compound; space group; case; expt.; theory; remark; result
Ba2SnPbO6; P4/mmm; -; -; vdW-DF-C09; -; V/N 15.4 A^3/atom
In2SbBr; P-6m2; under 2 GPa; -; PBE+D3(BJ); -; electronic density of states near the Fermi level (within about 0.2 eV) 0.372 states/eV per atom
ordered GaTe0.5Se0.5; R3m; -; -; PBE+D3(BJ); without LO-TO splitting; highest-frequency Γ mode without LO–TO splitting 287 cm^-1
ordered RbCl0.8I0.2; P4/mmm; lattice fixed to that of Cs5Cl4I; -; PET-OMAD-S (machine-learned potential); without LO-TO splitting; highest-frequency Γ mode without LO–TO splitting 138 cm^-1
CuZnSe2; R3m; -; -; r2SCAN+rVV10; -; "electronic density of states near the Fermi level (within about 0.2 eV) 0.481 states/eV per atom; average vF 4.507 10⁵ m/s"
Pb2Ti4O9F2; C2/m; -; a = 14.63, b = 3.83 Å (powder, synchrotron X-ray Rietveld refinement, on the paper's own axes); DFT-PBEsol; -; "lattice parameter a 14.73 Å; lattice parameter b 3.804 Å; cell length c 10.25 Å; calculated density 6.244 g cm⁻³; mean distance to the closest neighbouring atom 1.983 Å; angle β between the conventional lattice vectors a and c 133.1 degrees"
RuRhAl2; P4/mmm; -; -; DFT-PBE; -; "electronic density of states near the Fermi level (within about 0.2 eV) 0.412 states/eV per atom; average vF 5.477 10⁵ m/s"
CoNiGeSi; Pm; uniaxially strained by -2.4% along [100]; -; MACE-MPA-0 (machine-learned potential); -; V/N 12.5 A^3/atom
Sc2Al5BN8; P3m1; -; -; SevenNet-0 (machine-learned potential); -; V/N 11.0 A^3/atom
AgNa2N; P4/mmm; -; -; DFT-PBEsol; -; B0 37 GPa
SnSi2; P1; on the lattice of GeSi2; -; DFT-PBEsol; -; computed band gap 0.00 eV
HgHfNSb; P3m1; -; -; MS2; -; average vF 2.515 10⁵ m/s
IrCo2; C2/c; -1.5% equibiaxial strain in (001); -; DFT-PBE; doubtful; "electronic density of states near the Fermi level (within about 0.2 eV) 1.401 states/eV per atom; strain energy 8.742 meV per atom"
CdZnHg2Te4; P-42m; +3% uniaxial strain along [001]; -; DFT-PBE; -; computed band gap 0.00 eV
BiPd; Cmc21; +0.5% biaxial strain in the (001) plane; -; PET-OMAD-S (machine-learned potential); -; "strain energy 0.380 meV per atom; average in-plane normal stress (+ tensile, − compressive) 0.583 GPa"
HfSnO4; I41/a; at 4 GPa; -; DFT-r2SCAN; -; conduction-band effective mass 0.42 m_0
ordered Sn0.5Ge0.25Si0.25; P-4m2; -; -; DFT-PBEsol; without LO-TO splitting; highest-frequency Γ mode without LO–TO splitting 330 cm^-1
Sr2PbTiO6; P4mm; +4.5% shear deformation between [110] and [001]; -; DFT-PBE; -; computed Eg (direct) 1.282 eV
α-Ta2C; P-3m1; +2% equibiaxial strain in (0001); unstrained Ta2C (P-3m1): band gap 0 eV (a metal, no gap); DFT-PBE; -; computed band gap 0.00 eV
spinel CdCr2Se4; Fd-3m; uniaxially strained by -1% along [111]; -; DFT-PBE; -; "maximum spin magnetic moment on a single atom 2.996 μB; strain energy 0.627 meV per atom; tension-positive uniaxial stress -0.840 GPa"
CuV2Se4; Fd-3m; -; -; DFT-PBEsol; -; V/N 19.3 A^3/atom
SnI2; -; 2D slab, lattice fixed to that of GeI2; -; WC; -; mh* (harmonic average over directions) 0.833 m_0
ordered Ge0.125Si0.875; Pmm2; +3% shear deformation between [100] and [010]; -; Tersoff (force field); without LO-TO splitting; highest-frequency Γ mode without LO–TO splitting 533 cm^-1
Ga2AlAsSb2; Imm2; -; -; PET-OMat-S (machine-learned potential); -; Debye temperature from elastic constants 277.7 K
InGaO3; R3c; uniaxially strained by +3% along [0001]; -; DFT-PBEsol; -; lowest zone-centre optic mode frequency (negative when imaginary) 128.9 cm^-1
4H-SiC; -; +0.8% equibiaxial strain in (0001); unstrained SiC (4H, P63mc): band gap 3.3 eV; HSE06@PBE; -; computed band gap 3.19 eV
InAlSn4C2; P-6m2; -; -; DFT-PBEsol; -; density of states at the Fermi level 0.322 states/eV per atom
ZrNbTa2Si4; Pmmm; -; -; DFT-PBE; -; electronic density of states near the Fermi level (within about 0.2 eV) 0.430 states/eV per atom
VSi5C6; P-4m2; under 2.5 GPa; -; PW91; -; electronic density of states near the Fermi level (within about 0.4 eV) 0.198 states/eV per atom
Fe3CoB4; Imm2; -; -; DFT-PBE; -; net spin moment 0.54 μB/atom
NbVN2; Pmm2; -; -; MACE-MPA-0 (machine-learned potential); -; V/N 9.9 A^3/atom
SrHgPBr; Pmm2; +1% uniaxial strain along [010]; -; PBE+D3(BJ); -; computed band gap 0.49 eV